First-principles data

PBE predicts that Na2SrTiSe4 (Fddd) has a cell volume per atom of 27.9 Å³ per atom.
r²SCAN predicts that cubic Rb₂SiH₆ (Fm3̄m) has a cell volume per atom of 14.8 Å³ per atom.
r²SCAN gives orthorhombic CoFeMnSi₆ (Pmm2) a cell volume per atom of 12.4 Å³ per atom.
r2SCAN+D4 gives CuCl2 (C2/c) a cell volume per atom of 20.6 Å³ per atom. Experimentally, CuCl2 (C2/m) has a volume of 21.92 Å³/atom (diffraction).
r2SCAN+U gives monoclinic PdMnLa₂O₆ (P2₁/c) a cell volume per atom of 12.6 Å³ per atom.
r²SCAN predicts that monoclinic Cr₄OS₅ (C2) has a cell volume per atom of 15.5 Å³ per atom.
r2SCAN+U+rVV10 predicts that rhombohedral VNaF₃ (R3̄c) has a cell volume per atom of 12.3 Å³ per atom.
r²SCAN predicts that KTcTlH9 (R3) has a cell volume per atom of 14.4 Å³ per atom.
r²SCAN gives hexagonal InLiCs₂F₆ (P6₃mc) a cell volume per atom of 17.0 Å³ per atom.
r2SCAN+U+rVV10 predicts that monoclinic Mn₂SO₆H₂ (C2/c) has a cell volume per atom of 10.5 Å³ per atom. As measured, it has a volume of 10.66 Å³/atom (diffraction).
r2SCAN+rVV10 gives hexagonal EuLiF₃ (P6₃/mmc) a cell volume per atom of 14.5 Å³ per atom.
r²SCAN gives BaIr2Se4 (P21/m) a cell volume per atom of 25.6 Å³ per atom.
r²SCAN predicts that rhombohedral ScMnO₃ (R3) has a cell volume per atom of 10.8 Å³ per atom.
r²SCAN predicts that monoclinic Nb₃LiO₆ (C2/m) has a cell volume per atom of 11.7 Å³ per atom.
r²SCAN predicts that hexagonal CuCaSi (P6̄m2) has a cell volume per atom of 20.0 Å³ per atom.
rev-vdW-DF2 gives cubic GaBiCs₂Br₆ (Fm3̄m) a cell volume per atom of 38.1 Å³ per atom.
r²SCAN gives tetragonal Ga₂In₂TlNa₅ (I4̄) a cell volume per atom of 23.8 Å³ per atom.
r2SCANh predicts that cubic TaNSe (P2₁3) has a cell volume per atom of 15.1 Å³ per atom.
r²SCAN predicts that hexagonal HfUPa (P6₃/mmc) has a cell volume per atom of 22.6 Å³ per atom.
HSE06 predicts that hexagonal RuCsO₃ (P6₃/mmc) has a cell volume per atom of 18.7 Å³ per atom.
r²SCAN predicts that tetragonal CsN3 (I4/mcm) has a cell volume per atom of 21.8 Å³ per atom.
r2SCAN+U predicts that triclinic Fe₂NaF₆ (P1) has a cell volume per atom of 13.1 Å³ per atom.
r²SCAN gives W2CoBeSi2 (Ama2) a cell volume per atom of 11.7 Å³ per atom.
r2SCAN+rVV10 predicts that triclinic MgB₂O₄ (P1̄) has a cell volume per atom of 9.6 Å³ per atom.